At the SG4 level, neutral O in an interstitial position in ScHf3N2 [P-3m1] (calculated in a cell of 36 atoms) shows a DOS within ~0.4 eV of EF of 0.636 states/eV per atom.

According to DFT (r2SCAN), Cu3Au-type Pt3Sn has a DOS within ~0.4 eV of EF of 0.319 states/eV per atom.

According to DFT (r2SCAN), Mo on the W site in HfW4O12 [I4/mmm] (1-in-16 replacement) has a DOS within ~0.4 eV of EF of 0.290 states/eV per atom.

At the DFT (r2SCAN) level, Si on the Sb site in Mn2Ni9Sb [P4/mmm] (1-in-4 replacement) shows a DOS within ~0.4 eV of EF of 0.587 states/eV per atom, a spin polarisation of the electronic states near the Fermi level of -28.34 %, a net spin magnetic moment per cell of 47.69 μ_B and a highest spin moment of any atom of 3.655 μ_B.

According to SOGGA, a neutral Hf vacancy (14-fold site) in Hf3Co [Cmcm] (24-atom cell) has a DOS within ~0.4 eV of EF of 1.169 states/eV per atom.

At the DFT (LDA) level, a neutral Cu vacancy (site 3 of 3) in Mg2ScCu9 [C2/m] (calculated in a cell of 36 atoms) shows a DOS within ~0.4 eV of EF of 0.459 states/eV per atom.

At the r2SCAN-L level, a neutral Ni vacancy (site 2 of 2) in HfTaNi6 [P-6m2] (calculated in a cell of 24 atoms) shows a DOS within ~0.4 eV of EF of 0.506 states/eV per atom.

According to DFT (r2SCAN), RuCu2Al3 [P4/mmm] (remark: doubtful) has a DOS within ~0.4 eV of EF of 0.209 states/eV per atom.

At the DFT (LDA) level, MgGa [P-1] shows a DOS within ~0.4 eV of EF of 0.314 states/eV per atom.

According to DFT (r2SCAN), Zr on the Ta site in TiTaV2Ge2 [P4mm] (1-in-4 replacement) has a DOS within ~0.4 eV of EF of 0.470 states/eV per atom.

At the DFT (LDA) level, a neutral Al vacancy (12-fold site) in TiRhAl5 [P4/mmm] (calculated in a cell of 28 atoms) shows a DOS within ~0.4 eV of EF of 0.395 states/eV per atom.

At the SG4 level, Zr5Ge3 [P63/mcm] shows a DOS within ~0.4 eV of EF of 0.553 states/eV per atom.

At the DFT (r2SCAN) level, MgLaZnIn2 [I-4m2] shows a DOS within ~0.4 eV of EF of 0.322 states/eV per atom.

According to DFT-PBEsol, Bi on the Ge site in Ti5Ge3 [P-31m] (1-in-18 replacement) has a DOS within ~0.4 eV of EF of 0.767 states/eV per atom.

At the DFT (r2SCAN) level, Al on the Ge site in SrAgCuGe2 [I-4m2] (doped with 25% aluminum) shows a DOS within ~0.4 eV of EF of 0.326 states/eV per atom.

At the DFT (r2SCAN) level, Zr on the Cu site in dicalcium cuprate [Immm] (doped with 11.1% zirconium) shows a DOS within ~0.4 eV of EF of 0.198 states/eV per atom.

At the mBEEF level, a neutral Cu interstitial in YNiCuSi2 [I-4m2] (25-atom cell) shows a DOS within ~0.4 eV of EF of 0.352 states/eV per atom.

According to DFT (r2SCAN), L12 Fe3Ge has a DOS within ~0.4 eV of EF of 0.452 states/eV per atom, a spin polarisation of the electronic states near the Fermi level of -5.42 % and a highest spin moment of any atom of 2.748 μ_B. Experiment gives Fe3Ge (Pm-3m) an ordered moment of 2.2 μB (for Fe, magnetization and Mossbauer spectroscopy).

At the r2SCAN+rVV10 level, As substituting for Cr in TiCr2 [Fd-3m] (1 in 16) (remark: doubtful: the average over energy may be far from the value at the Fermi level itself, and can even change the other way) shows a DOS within ~0.4 eV of EF of 0.703 states/eV per atom.

According to rVV10, As on the S site (next to 1 Mn and 2 Ti) in TiMnS4 [P2/m] (1-in-24 replacement) (remark: doubtful: it relaxed to a cell whose proportions differ from the given one's by over 8%) has a DOS within ~0.4 eV of EF of 0.373 states/eV per atom, a spin polarisation of the electronic states near the Fermi level of -32.62 %, a net spin magnetic moment per cell of 15.16 μ_B and a highest spin moment of any atom of 2.643 μ_B.

At the DFT (LDA) level, a neutral Ru vacancy in RuAgO3 [Pmmm] (30-atom cell) shows a DOS within ~0.4 eV of EF of 0.516 states/eV per atom.

According to hybrid DFT (HSE06), Hf3Ta4NbC8 [Cm] has a DOS within ~0.4 eV of EF of 0.232 states/eV per atom.

According to BEEF-vdW, Na on the Sr site (next to 3 Au and 4 Cu) in Sr2AuCu [P2_1/m] (1-in-16 replacement) has a DOS within ~0.4 eV of EF of 0.513 states/eV per atom.

According to hybrid DFT (HSE06), Pb on the Bi site in Ba5Sn2Bi [Fmmm] (1-in-4 replacement) has a DOS within ~0.4 eV of EF of 0.355 states/eV per atom.

At the DFT (LDA) level, TiAu2 [I4/mmm] shows a DOS within ~0.4 eV of EF of 0.799 states/eV per atom and a highest spin moment of any atom of 0.004 μ_B.

At the hybrid DFT (HSE06) level, a neutral Ti-on-Sb antisite in Ti10NiSnSb4 [C2] (32-atom cell) shows a DOS within ~0.4 eV of EF of 0.647 states/eV per atom.

At the v2-sregTM level, a neutral Sc vacancy (site 1 of 6) in MgSc3N [P1] (calculated in a cell of 30 atoms) shows a DOS within ~0.4 eV of EF of 0.957 states/eV per atom.

At the SCAN+rVV10 level, a neutral Rh vacancy in Sc3RhAu2 [P4/mmm] (calculated in a cell of 24 atoms) shows a DOS within ~0.4 eV of EF of 0.643 states/eV per atom.

At the DFT-PBEsol level, SrRhSn [P4/nmm] shows a DOS within ~0.4 eV of EF of 0.710 states/eV per atom.

At the r2SCAN+D3(BJ)-ATM+SOC level, Ir substituting for Ru in CsCl-type RuSi [Pm-3m] (1 in 16) shows a DOS within ~0.4 eV of EF of 0.204 states/eV per atom.

According to hybrid DFT (HSE06), a neutral Mg vacancy in MgLaAu4Zn2 [R-3m] (32-atom cell) has a DOS within ~0.4 eV of EF of 0.375 states/eV per atom.

According to mBEEF, Mg8RuRh3Ir2Au2 [Pm] has a DOS within ~0.4 eV of EF of 0.494 states/eV per atom.